Calculations on TiAl2 in Cmmm with LDA yield an average DOS within approximately ±0.2 eV of the Fermi level of 0.433 states/eV per atom.
Calculations on cubic perovskite barium ruthenate in Pm-3m with PBEsol yield an average DOS within approximately ±0.2 eV of the Fermi level of 0.677 states/eV per atom, a spin polarization ratio near the Fermi energy of 3.70 % and a max. atomic spin moment m_s of 0.648 μB.
Calculations on MoSiC2 in R3m with PBEsol yield an average DOS within approximately ±0.2 eV of the Fermi level of 0.398 states/eV per atom, an average Fermi velocity of 3.142 10⁵ m/s, an unscreened plasma energy averaged over polarisation directions of 3.130 eV, an ω_p (basal plane) of 3.455 eV, a Drude ħω_p (c-axis component) of 2.350 eV and a ⟨ρλ⟩ (orientational average) of 18.88 10⁻¹⁶ Ω m².
With LDA (VWN), we obtain for ZrTi2N3 in I4/mmm an average DOS within approximately ±0.2 eV of the Fermi level of 0.382 states/eV per atom.
Calculations on CuPt-ordered Ga2SbAs in R3m with LDA (remark: doubtful) yield an average DOS within approximately ±0.2 eV of the Fermi level of 0.023 states/eV per atom.
Calculations on Hf3AuZn2 in P-3m1 (+1% uniaxial strain along [0001]) with PBEsol yield an average DOS within approximately ±0.2 eV of the Fermi level of 0.938 states/eV per atom, an E(ε) − E(0) of 0.603 meV/atom and a σ_uniaxial (tensile > 0) of 1.315 GPa.
Calculations on Fe2RhCo in P4/mmm (under +1.12% shear between [100] and [001]) with PBEsol yield an average DOS within approximately ±0.2 eV of the Fermi level of 0.811 states/eV per atom, an average Fermi velocity of 2.931 10⁵ m/s, a spin polarization ratio near the Fermi energy of -63.70 %, a max. atomic spin moment m_s of 2.904 μB, an E(ε) − E(0) of 0.667 meV/atom and a shear stress of 1.504 GPa.
Calculations on NaFeH4 in Cmmm with rev-vdW-DF2 yield an average DOS within approximately ±0.2 eV of the Fermi level of 0.510 states/eV per atom, a spin polarization ratio near the Fermi energy of -87.71 % and a max. atomic spin moment m_s of 1.840 μB.
Calculations on TaTiCrC in P-3m1 (fixed TaVCrC cell) with LDA yield an average DOS within approximately ±0.2 eV of the Fermi level of 0.853 states/eV per atom.
With SCAN, we obtain for Hf2PtNiSi4 in Pm an average DOS within approximately ±0.2 eV of the Fermi level of 0.298 states/eV per atom.
Calculations on D023 ZrAl3 in I4/mmm with PBEsol yield an average DOS within approximately ±0.2 eV of the Fermi level of 0.268 states/eV per atom.
Calculations on FeCl2 (ferrous chloride) in C2/m (fixed CuCl2 cell) with rev-vdW-DF2 yield an average DOS within approximately ±0.2 eV of the Fermi level of 1.063 states/eV per atom, an average Fermi velocity of 1.014 10⁵ m/s, a spin polarization ratio near the Fermi energy of -99.99 % and a max. atomic spin moment m_s of 3.504 μB. When unstrained FeCl2 (CdCl2 type, R-3m) is measured, the ordered moment is 4.5 μB (for Fe, extrapolated to 0 K).
With WC, we obtain for MnMoPAs in P3m1 (remark: not the ground state) an average DOS within approximately ±0.2 eV of the Fermi level of 0.590 states/eV per atom, an average Fermi velocity of 3.281 10⁵ m/s, a spin polarization ratio near the Fermi energy of 3.41 % and a max. atomic spin moment m_s of 1.809 μB.
With rSCAN, we obtain for SrNbO2S in P4/mmm an average DOS within approximately ±0.2 eV of the Fermi level of 0.256 states/eV per atom.
Calculations on Fe3Co2Ni in P4/mmm with PBEsol yield an average DOS within approximately ±0.2 eV of the Fermi level of 1.036 states/eV per atom, a spin polarization ratio near the Fermi energy of -72.73 % and a max. atomic spin moment m_s of 2.721 μB.
Calculations on SbB3N4 in P-6m2 with r2SCAN yield an average DOS within approximately ±0.2 eV of the Fermi level of 0.285 states/eV per atom.
With PBE, we obtain for Ca2RuNbO6 in P4/mmm an average DOS within approximately ±0.2 eV of the Fermi level of 0.243 states/eV per atom and a max. atomic spin moment m_s of 0.866 μB.
With PBEsol, we obtain for SnGe in P63/mmc (remark: doubtful: it relaxed to a cell whose proportions differ from the given one's by over 8%) an average DOS within approximately ±0.2 eV of the Fermi level of 0.535 states/eV per atom and an E − E(R-3m) of 30.60 meV/atom.
Calculations on WReS4 in P-6m2 (at a pressure of 3 GPa) with rev-vdW-DF2 yield an average DOS within approximately ±0.2 eV of the Fermi level of 0.553 states/eV per atom and a max. atomic spin moment m_s of 0.000 μB.
With PBE, we obtain for an atomically thin sheet of HfTiS2Se2 (+1% in-plane biaxial strain) (remark: doubtful) an average DOS within approximately ±0.2 eV of the Fermi level of 0.099 states/eV per atom.
With PBE, we obtain for MoGa in P4/mmm (at a pressure of 3 GPa) an average DOS within approximately ±0.2 eV of the Fermi level of 0.902 states/eV per atom and an average Fermi velocity of 5.598 10⁵ m/s.
Calculations on NbAsBr in P3m1 with rev-vdW-DF2 yield an average DOS within approximately ±0.2 eV of the Fermi level of 0.790 states/eV per atom and an average Fermi velocity of 3.236 10⁵ m/s.
With PBEsol, we obtain for Pd4Co2Si3 in Amm2 (spins alternating (010) planes) an average DOS within approximately ±0.2 eV of the Fermi level of 0.665 states/eV per atom, a max. atomic spin moment m_s of 0.000 μB and a ΔE vs. the FM-initialized calculation of 6.46 meV per Co atom.
With vdW-DF-C09, we obtain for Zr2WTiSi4 in Pm (-0.8% axial strain in the [100] direction) an average DOS within approximately ±0.2 eV of the Fermi level of 0.544 states/eV per atom.
With RPBE, we obtain for InGaAsSb in P3m1 (under biaxial strain of -1.6% in the (10-10) plane) an average DOS within approximately ±0.2 eV of the Fermi level of 0.082 states/eV per atom.
With PBE, we obtain for Cr2C in P-31m an average DOS within approximately ±0.2 eV of the Fermi level of 0.995 states/eV per atom.
With PBE+D3(BJ), we obtain for TaVS2Se2 in P3m1 (fixed TaMoS2Se2 cell) an average DOS within approximately ±0.2 eV of the Fermi level of 0.608 states/eV per atom, a spin polarization ratio near the Fermi energy of -19.08 % and a max. atomic spin moment m_s of 0.802 μB.
With PBEsol, we obtain for V4P in Pm-3m (remark: doubtful) an average DOS within approximately ±0.2 eV of the Fermi level of 1.526 states/eV per atom.
With r2SCAN, we obtain for CSi2 in P-3m1 an average DOS within approximately ±0.2 eV of the Fermi level of 0.136 states/eV per atom.
Calculations on Re2CuAl in Pmmm with r2SCAN+rVV10 yield an average DOS within approximately ±0.2 eV of the Fermi level of 0.817 states/eV per atom and an average Fermi velocity of 4.804 10⁵ m/s.
Calculations on TaMoSe4 in P-6m2 with r2SCAN yield an average DOS within approximately ±0.2 eV of the Fermi level of 0.399 states/eV per atom.
With LDA, we obtain for fcc iridium in Fm-3m an average DOS within approximately ±0.2 eV of the Fermi level of 0.875 states/eV per atom, an average Fermi velocity of 8.193 10⁵ m/s, a Voigt–Reuss–Hill shear modulus of 251.5 GPa, an E_Hill of 625.5 GPa, an elastic constant C11 of 673.4 GPa and an elastic constant C12 of 273.2 GPa. Measurements on it find a shear modulus of 214 GPa, a Young's modulus of 528 GPa (fcc), a C11 of 590 GPa (fcc) and a C12 of 242 GPa (single crystal, 300 K).